Simulation summary

Formula & Space group & System & lab value & Theory & Remark & Result \\
\hline
Li$_6$MgO$_4$ & P6$_3$mc & - & - & PBE & - & hole mass (harmonic mean over directions) 1.518 m_e \\
Ba3MgNb2O9 & P-3m1 & -3.6% uniaxial strain along [0001] & - & PBEsol & - & hole mass (harmonic mean over directions) 1.261 m_e; energy relative to the unstrained cell 14.25 meV/atom; uniaxial stress, positive in tension -9.383 GPa \\
ordered In$_{0.8}$Ga$_{0.2}$P & Imm2 & uniaxial strain ∥ [001]: +3% & - & PBE & - & hole mass (harmonic mean over directions) 0.080 m_e; energy relative to the unstrained cell 4.455 meV/atom; uniaxial stress, positive in tension 1.931 GPa \\
In3GaS4 & - & sheet, -0.5% biaxial strain in its plane & - & r2SCAN & doubtful & hole mass (harmonic mean over directions) 3.887 m_e \\
ordered GaSe$_{0.5}$S$_{0.5}$ & R3m & - & - & r2SCAN+D3(BJ) & - & hole mass (harmonic mean over directions) 0.393 m_e \\
NaAgTa2O6 & R3 & at 2 GPa & - & PBEsol & doubtful & hole mass (harmonic mean over directions) 1.963 m_e \\
cubic MoF$_6$ & Im$\bar{3}$m & - & - & r2SCAN & doubtful & hole mass (harmonic mean over directions) 7.688 m_e \\
Ni2GeO4 & Fd-3m & +0.75% biaxial strain in the (001) plane & unstrained Ni2GeO4 (spinel, Fd-3m): ordered moment = 2.2 μB (for Ni, neutron diffraction) & mBJ & - & hole mass (harmonic mean over directions) 1.918 m_e; largest spin moment on one atom 1.781 μB \\
Na$_2$SiO$_3$ & Cmc2$_1$ & ε$_{biax}$ = +2.4% in the (010) plane, all other strains zero & - & GLLB-SC & doubtful & hole mass (harmonic mean over directions) 4.230 m_e \\
MgCr2O4 & I41/amd & +3% biaxial strain in the (001) plane & unstrained MgCr2O4 (I41/amd): ordered moment = 1.63 μB (for Cr, neutron powder diffraction) & PBEsol & - & hole mass (harmonic mean over directions) 2.110 m_e; largest spin moment on one atom 2.689 μB; energy relative to the unstrained cell 9.783 meV/atom; mean in-plane stress, positive in tension 5.004 GPa \\
Na2BaMgPNO8 & P3 & +1.2% uniaxial strain along [11-20] & - & PBE & doubtful & hole mass (harmonic mean over directions) 3.465 m_e \\
alpha-Si3N4 & P31c & +1.5% biaxial strain in the (0001) plane & - & PBEsol & doubtful & hole mass (harmonic mean over directions) 1.293 m_e \\